Simulation summary

Mn2Fe3Ni3 in Pmm2 by LDA (remark: doubtful: it includes the strain energy of another functional's geometry) -> formation energy from the elements -0.01 eV/atom
FeNbSe4 in #8, +1% biaxial strain in the (100) plane, other dimensions held by r²SCAN -> DOS(EF) 0.240 states/eV per atom
hcp nickel, -0.8% uniaxial strain along [1-100] by MACE-MPA-0 (machine-learned potential) -> lowest zone-center optical phonon frequency (negative if imaginary) 133.3 cm⁻¹
ordered In0.5Ga0.5Se in #156, +3% uniaxial strain along [11-20] by PBEsol+D3(BJ) -> E(ε) − E(0) 4.480 meV/atom, uniaxial stress σ (positive in tension) 1.825 GPa
InYAl2N4 in Pm by GGA-PBEsol -> harmonic mean of the directional hole effective masses 1.336 m0
MoS2, sheet, +3% uniaxial strain along a shortest lattice vector, other dimensions held by GFN1-xTB (tight binding) -> harmonic mean of the directional hole effective masses 1.054 m0, E(ε) − E(0) 6.947 meV/atom, uniaxial stress as force per unit width (positive for tension) 2.303 N/m
Mo4CP2 in P-62m by GGA-PBEsol -> density of electronic states g(E) within roughly 0.4 eV on either side of the Fermi level 0.591 states/eV per atom
BiSb3SeTe5 in #8, -2% biaxial strain in the (001) plane by PBEsol+D3(BJ) -> calculated VBM–CBM gap 0.20 eV
Sr2ZrSnO6 in #12, -0.75% biaxial strain in the (001) plane by GGA-PBE -> lattice constant a 9.989 Å, b 5.787 Å, c-axis length 5.857 Å, mass density 5.768 g cm⁻³, ⟨dNN⟩ 2.173 Å, smallest first-neighbour distance of tin 2.079 Å
ScTaP2 in #194 by GGA-PBEsol -> formation energy from the elements -1.16 eV/atom
CoNiSi2 in #31 by LDA -> mean atomic volume 11.4 Å³ per atom
lead zirconate titanate 50/50 (Pb2ZrTiO6) in #38, -2.25% biaxial strain in the (001) plane, other dimensions held by PBE+U (remark: doubtful) -> harmonic mean of the directional hole effective masses 0.542 m0
ordered Cd0.5Zn0.5S in #156, +0.5% biaxial strain in the (0001) plane by GGA-PBEsol -> out-of-plane strain normal to (0001) -0.376 %
VMo2N3 in #155 by GGA-PBE -> density of electronic states g(E) within roughly 0.2 eV on either side of the Fermi level 0.547 states/eV per atom, ħω_p (directional average) 5.895 eV, in-plane Drude plasma frequency 5.601 eV, intraband plasma frequency ωp (E ∥ c) 6.442 eV, (ρλ)_avg over directions 7.122 10⁻¹⁶ Ω m², ρ0λ within the basal plane 7.811 10⁻¹⁶ Ω m²
CuCo6Ni in #6 by GGA-PBEsol (remark: doubtful) -> density of electronic states g(E) within roughly 0.2 eV on either side of the Fermi level 1.125 states/eV per atom
IrRhCo2 in #8 by optB86b-vdW -> density of electronic states g(E) within roughly 0.2 eV on either side of the Fermi level 1.451 states/eV per atom, mean magnitude of the group velocity on the Fermi surface 3.099 10⁵ m/s, spin polarization near the Fermi level -4.47 %, maximum local spin moment 1.073 Bohr magnetons
Hf4CN2 in #67, at 2.5 GPa by PET-OMAD-S (machine-learned potential) -> mean atomic volume 13.1 Å³ per atom
ScNi6AsP3 in #187, +1.2% uniaxial strain along [0001] by WC -> density of electronic states g(E) within roughly 0.4 eV on either side of the Fermi level 0.538 states/eV per atom, E(ε) − E(0) 1.036 meV/atom, uniaxial stress σ (positive in tension) 2.289 GPa
wurtzite gallium mononitride, +0.75% biaxial strain in the (0001) plane by PBE+D3(BJ) -> effective mass of electrons 0.15 m0 [experiment: unstrained GaN (wurtzite, P63mc): electron mass 0.2 m_e]
rutile vanadium(IV) oxide in #136, -2.4% biaxial strain in the (001) plane by WC -> total magnetic moment per atom 0.33 μ_B/atom
Janus SnSSe in P3m1, -0.5% biaxial strain in the (0001) plane by LDA (VWN) -> calculated VBM–CBM gap 0.63 eV [experiment: SnSSe (alloy, P-3m1): band gap 1.59 eV (nanostructure, diffuse reflectance)]
GaAl2N3 in Immm, +1.6% uniaxial strain along [100], other dimensions held by r²SCAN -> harmonic mean of the directional hole effective masses 0.708 m0
manganese gallium nitride (Mn3GaN) in #221 by LDA -> total magnetic moment per atom 0.53 μ_B/atom
Cd5ZnTe6 in P3m1, +2.25% biaxial strain in the (11-20) plane, other dimensions held by bond-order (force field) -> E(ε) − E(0) 9.061 meV/atom, avg. in-plane stress (+ = tension) 1.874 GPa
silicon(IV) oxide (SiO2) in #46, +1% biaxial strain in the (001) plane by PBE+D3 (remark: doubtful) -> harmonic mean of the directional hole effective masses 3.663 m0
TaWS3Se in #156 by PBE+D3(BJ) -> mean atomic volume 18.7 Å³ per atom
BeCdNI in #156, at 5 GPa by PW91 -> mean atomic volume 19.4 Å³ per atom
AuCu5Sn6 in #164, -1.5% biaxial strain in the (10-10) plane by GGA-PBEsol -> density of electronic states g(E) within roughly 0.4 eV on either side of the Fermi level 0.320 states/eV per atom, E(ε) − E(0) 4.153 meV/atom, avg. in-plane stress (+ = tension) -2.228 GPa
Ag2Au2SSe in Amm2 by SevenNet-0 (machine-learned potential) -> Hill shear modulus 9.24 GPa, VRH-averaged elastic modulus E 25.15 GPa
Pb2TiMnO6 in #123, -2.4% uniaxial strain along [110] by LDA -> density of electronic states g(E) within roughly 0.2 eV on either side of the Fermi level 0.151 states/eV per atom, spin polarization near the Fermi level 79.96 %, maximum local spin moment 2.530 Bohr magnetons, E(ε) − E(0) 5.830 meV/atom, uniaxial stress σ (positive in tension) -6.787 GPa
PbGeS2 in #26, -1.5% uniaxial strain along [100] by r2SCAN+rVV10 -> calculated VBM–CBM gap 1.18 eV
Ta3WC2N2 in #8, +2.4% biaxial strain in the (100) plane, other dimensions held by PET-OMAD-S (machine-learned potential) -> E(ε) − E(0) 27.03 meV/atom, avg. in-plane stress (+ = tension) 15.85 GPa